SrCo2Ga5 in Immm, (100) surface, 4.0 Å film; HSE12; work function 3.21 eV
barium indate in C2/m; MACE-MPA-0 (machine-learned potential); bulk modulus 68 GPa
Cr₇Ge in Im3̄m, large pair separation; PBEsol (remark: doubtful); density of states within about 0.4 eV of the Fermi level 0.801 states/eV per atom; spin polarisation near the Fermi level -22.88 %; net spin moment of the cell 4.476 μB; largest spin moment on one atom 1.153 μB; interaction energy of the pair (negative for attraction) 0.718 eV
PdNb2S6 in C2/m; PBEsol+DMFT; largest lasting moment of a d shell in the paramagnet 0.000 μB; largest instantaneous moment of a d shell 1.645 μB
PdTa₂Te₆ in C2/m, V_Ta[0] defect, supercell of 27 atoms; optB86b-vdW; density of states within about 0.4 eV of the Fermi level 0.449 states/eV per atom
ScAg₈Zn₄ in C2/m; HISS; density of states within about 0.4 eV of the Fermi level 0.338 states/eV per atom
In₅NP₃As in Cm, (0 1 0) face, slab thickness = 8.1 Å; r2SCAN+D3(BJ); electron affinity 4.14 eV
NbMoAl2 in P4mm; r²SCAN; transverse speed of sound in a polycrystal 3.333 km/s; elastic Debye temperature 438.2 K
Ni2AsPO8 in Imm2; SCAN0; largest spin moment on one atom 1.284 μB
SrNiAl₂ in Cmcm, Tl_Al defect, on 1 of 16 sublattice sites; rev-vdW-DF2; density of states within about 0.4 eV of the Fermi level 0.513 states/eV per atom
RbAu₂AsS₄ in I222, (1 0 0) face, slab thickness = 9.3 Å; HISS; computed smallest direct gap 2.557 eV
DyCd₂ in P6/mmm, (112̄0) face, slab thickness = 9.9 Å; MACE-MPA-0 (machine-learned potential); surface energy 0.85 J/m2
molybdenum ditelluride in P2₁/m; r2SCAN+SOC (remark: doubtful: it includes the strain energy of another functional's geometry); formation energy -0.28 eV/atom; vs measured: formation enthalpy -84 kJ/mol (powder, 298.15 K, quoted from O'Hare and Hope)
Sn₃Ge₅Se₅Te₃ in Cm, V_Se[0] defect (site 4 of 4), 32-atom cell, chemical potentials of the pure elements; rVV10; formation energy 2.19 eV
Zn₂AgF₅ in Cmcm; LDA; mean electron effective mass 0.43 m_e
Ba₃LaTi₄O₁₂ in P4/mmm, Sr_Ba defect (site 2 of 3), on 1 of 6 sublattice sites; PBEsol; density of states within about 0.4 eV of the Fermi level 0.186 states/eV per atom
B2 nickel monoaluminide in Pm3̄m, vanadium incorporated on the Ni sublattice, on 1 of 16 sublattice sites; r²SCAN; substitution energy 1.86 eV
yttrium scandate in R3̄, Fᵢ[0] defect, supercell of 40 atoms; rMS-RPBEl; net spin moment of the cell 1 μB; largest spin moment on one atom 0.608 μB
TaW₂Mo in Imm2, (0 1 0) face, slab thickness = 11.2 Å; r²SCAN; work function 4.75 eV
Ru₄Ni in Immm, (0 1 0) face, slab thickness = 7.4 Å; PBEsol; computed band gap 0.00 eV
chromium disilicide in Fddd, Cr_Si[0] defect, supercell of 36 atoms; N12; net spin moment of the cell 2.038 μB; largest spin moment on one atom 1.741 μB
VIrCo in P6₃/mmc, Pt_Co defect, on 1 of 12 sublattice sites; r2SCAN+SOC; density of states within about 0.4 eV of the Fermi level 0.717 states/eV per atom
NiNbO4 in I41md; r²SCAN; elastic constant C33 407.1 GPa; elastic constant C44 100.4 GPa; largest spin moment on one atom 0.966 μB; Poisson's ratio (Hill average) 0.300; longitudinal speed of sound in a polycrystal 7.455 km/s; transverse speed of sound in a polycrystal 3.982 km/s
rutile SnO2 in P42/mnm, (101) surface, 10.7 Å film; r2SCAN+SOC; computed band gap 1.31 eV; vs measured: bulk SnO2 (P42/mnm): band gap 3.6 eV (bulk)
Cs₂PdTe₂ in Immm, (0 1 0) face, slab thickness = 16.4 Å; r²SCAN; ionization energy 3.98 eV
ordered Sn₀.₇₅Ge₀.₂₅O₂ in Immm, (0 1 0) face, slab thickness = 9.9 Å; PBEsol; surface energy 1.15 J/m2
RhPd₂Pt₆ in Immm; PET-OMat-S (machine-learned potential); volume 15.3 Å³/atom
PtSbSe in Pmn2₁, (1 1 0) face, slab thickness = 9.6 Å; HSE06 (remark: doubtful: it includes the strain energy of another functional's geometry); surface energy 0.38 J/m2
LaPd₄Se₂ in P4₂/mnm, Te_Se defect, on 1 of 8 sublattice sites; PBEsol; substitution energy 0.13 eV
Co₃Ni₂ in R3̄m; SevenNet-0 (machine-learned potential); volume 10.9 Å³/atom
ScRu₂P₂ in I4/mmm, Arᵢ[0] defect, 25-atom cell, chemical potentials of the pure elements; r²SCAN; formation energy 9.10 eV
Al₂B₄N₅As in R3, Zn_Al defect (site 2 of 2), on 1 of 8 sublattice sites; HSE06; computed widest gap near the Fermi level 3.409 eV; computed gap between filled and empty levels 0.879 eV; net spin moment of the cell 1 μB; largest spin moment on one atom 0.230 μB